We ran SevenNet-l3i5 (machine-learned potential) on CuNbTaHf (space group F-43m) and found that its volume per atom is 18 Å3/atom.
We ran r²SCAN on orthorhombic platinum silicide (space group Pnma) (+1.5% biaxial strain in the (100) plane) and found that its volume per atom is 15 Å3/atom. When unstrained PtSi (Pnma) is measured, the volume is 14.95 Å³/atom (diffraction).
We ran PBEsol on WHfVO6 (space group P312) (remark: not the ground state) and found that its volume per atom is 11 Å3/atom.
When 3C-silicon carbide is calculated with LDA, the volume per atom is 10 Å3/atom. When SiC (F-43m) is measured, the volume is 10.35 Å³/atom (diffraction).
When Zn2Cd2Mg2TeSe5 (space group Pm) is calculated with r²SCAN, the volume per atom is 27 Å3/atom.
We ran r²SCAN on In2Pd2Co (space group P3m1) (remark: doubtful) and found that its volume per atom is 18 Å3/atom.
When Sn2HfC3 (space group P3m1) is calculated with HSE06, the volume per atom is 16 Å3/atom.
When Cu2LaSi3 (space group P6/mmm) is calculated with HSEsol, the volume per atom is 16 Å3/atom.
When K3Rb3OTe2 (space group Fmm2) is calculated with r²SCAN+D3(BJ)-ATM, the volume per atom is 35 Å3/atom.
We ran r²SCAN+D3(BJ)+SOC on TiBaP2 (space group C2/m) and found that its volume per atom is 22 Å3/atom.
When Ga5AgZr (space group P4/mmm) is calculated with PBEsol, the volume per atom is 18 Å3/atom.
We ran LAK on TiSiO4 (space group C2221) and found that its volume per atom is 21 Å3/atom.
When Tl4NaBr3I2 (space group C2/m) is calculated with r²SCAN, the volume per atom is 38 Å3/atom.
When Al2PN (space group P4/mmm) is calculated with HISS, the volume per atom is 12 Å3/atom.
We ran LDA on Ga2In2PSb3 (space group Cm) (at 6 GPa) and found that its volume per atom is 26 Å3/atom.
We ran r²SCAN-L on CdNiCo2N (space group P4/mmm) and found that its volume per atom is 11 Å3/atom.
We ran HSE06 on SnInMg6 (space group P4/mmm) and found that its volume per atom is 22 Å3/atom.
We ran LDA on Cd2Mg2S3Se (space group Amm2) and found that its volume per atom is 24 Å3/atom.
When Hg7S2Se3Te2 (space group R3m) is calculated with PET-MAD-S 1.6+D3(BJ) (machine-learned potential), the volume per atom is 30 Å3/atom.
We ran r²SCAN+D3(BJ) on monoclinic nitrogen dioxide (at 6 GPa) and found that its volume per atom is 10 Å3/atom. When NO2 (P21/c) at ambient pressure is measured, the volume is 13.54 Å³/atom (228 K, diffraction).
We ran LDA on CdCu2SiS2Te2 (space group C2) (-1% uniaxial strain along [001]) and found that its volume per atom is 22 Å3/atom.
We ran GFN1-xTB (tight binding) on B2NAs (space group P-4m2) (-1.6% uniaxial strain along [001]) and found that its volume per atom is 9 Å3/atom.
We ran r²SCAN on dihafnium nitride (space group R-3m) and found that its volume per atom is 15 Å3/atom.
When Co2FeVTa2 (space group C2/m) is calculated with HSE06, the volume per atom is 13 Å3/atom.